DFT results

PET-OMAD-S (machine-learned potential) run on orthorhombic barium dihydride finished: average volume per atom = 17.7 Å3/atom [lab value: volume 18.54 Å³/atom (diffraction)]
r2SCAN run on tetragonal CuCdPt2 (space group P4/mmm, No. 123) finished: average volume per atom = 15.2 Å3/atom
HSE12 run on rhombohedral ordered Sc0.5In0.25Al0.25N (space group R-3m, No. 166) finished: computed minimum direct band gap = 3.757 eV
optB86b-vdW+U run on orthorhombic FeSr2BaO5 (space group Immm, No. 71) finished: net spin moment = 0.44 μB per atom
r²SCAN+D4 run on rhombohedral AlGaZn3S6 (space group R3m, No. 160) finished: E_form = -0.99 eV per atom
PBEsol run on tetragonal RuV2 (space group I4/mmm, No. 139) finished: E_form = -0.32 eV per atom
PET-OMat-S (machine-learned potential) run on monoclinic SnZnBa (space group C2/m, No. 12) finished: average volume per atom = 30.0 Å3/atom [lab value: SnZnBa (P63/mmc): volume 31.37 Å³/atom (diffraction)]
PBEsol run on hexagonal Rh3MgB (space group P63/mmc, No. 194) finished: C33 = 245.4 GPa, C44 = 50.78 GPa, Poisson's ratio (Hill) = 0.342, longitudinal wave speed c_L in a polycrystal = 5.603 km/s, v_t (polycrystal) = 2.744 km/s, Debye temperature (elastic) = 389.7 K